Formula	Symmetry	Case	Functional	Result	observed
W$_{3}$AlMo$_{2}$N$_{6}$	Cm	-	PET-MAD-S 1.6 (machine-learned potential)	V/N 9.9 Å³/atom	-
PdS$_{2}$	Pbca	-1% biaxial strain in the (001) plane	PBE+D3(BJ)	maximum distance from Pd to its first-shell neighbors 2.333 Å; out-of-plane strain normal to (001) 1.994 %	-
Ge$_{5}$C	P$\bar{6}$2m	-1% biaxial strain in the (0001) plane	PBE	out-of-plane strain normal to (0001) 0.168 %	-
AlB$_{5}$As$_{6}$	P$\bar{6}$2m	-	LDA	computed energy gap 0.00 eV	-
CaHfH$_{6}$	C2/m	-	PBEsol	computed energy gap 0.00 eV	-
Sc$_{5}$In$_{2}$N$_{7}$	R$\bar{3}$m	+1.5% biaxial strain in the (0001) plane	r2SCAN	electron band mass 0.55 m_0	-
W$_{3}$Nb$_{3}$PtAg	Pmmm	-	LDA (VWN)	DOS near E$_{F}$ (about ±0.2 eV) 1.000 states/eV per atom	-
MgLaLuSe4	I4mm	-	PBEsol	computed lowest direct bandgap 1.477 eV	-
Hf$_{2}$ZrC$_{3}$	I4/mmm	-	r2SCAN	DOS near E$_{F}$ (about ±0.2 eV) 0.116 states/eV per atom	-
Pb$_{4}$CCl$_{4}$	I4/mmm	-	PBE	computed energy gap 0.00 eV	-
Ba3SrZr2Pb2O12	I4mm	-	PBEsol	V/N 15.0 Å³/atom	-
Co$_{2}$HfSi$_{2}$	I4/mmm	+2.4% uniaxial strain along [001], other dimensions held	PBEsol	lowest zone-centre optic mode frequency (negative when imaginary) 134.2 cm-1	-
MnZnSb$_{2}$O$_{7}$	C2	+1.6% uniaxial strain along [010], other dimensions held	r2SCAN	maximum local spin moment 4.542 μ_B; elastic strain energy 0.693 meV/atom; uniaxial stress (tension positive) 1.272 GPa	-
ZrNiSi$_{4}$	R$\bar{3}$m	-	PET-OMat-S (machine-learned potential)	V/N 15.9 Å³/atom	-
Zn$_{3}$Bi$_{2}$S$_{2}$Cl$_{8}$	C2/m	-	PBE+D3(BJ)	formation energy from the elements -0.97 eV atom⁻¹	-
damiaoite (PtIn$_{2}$)	-	at 4 GPa	r2SCAN	V/N 21.2 Å³/atom	PtIn2 (Fm-3m) at ambient pressure: volume 21.37 Å³/atom (diffraction)